Simulation summary

CaAg₂ (space group Imma, No. 74) by r²SCAN -> enthalpy of formation -0.28 eV atom⁻¹ [experimental value: formation enthalpy -72.31 kJ/mol (KHg2 type, solution calorimetry)]
SrAl2H2 (space group P-3m1) by r²SCAN, from the Fermi surface -> mean plasma energy ħω_p 1.38 eV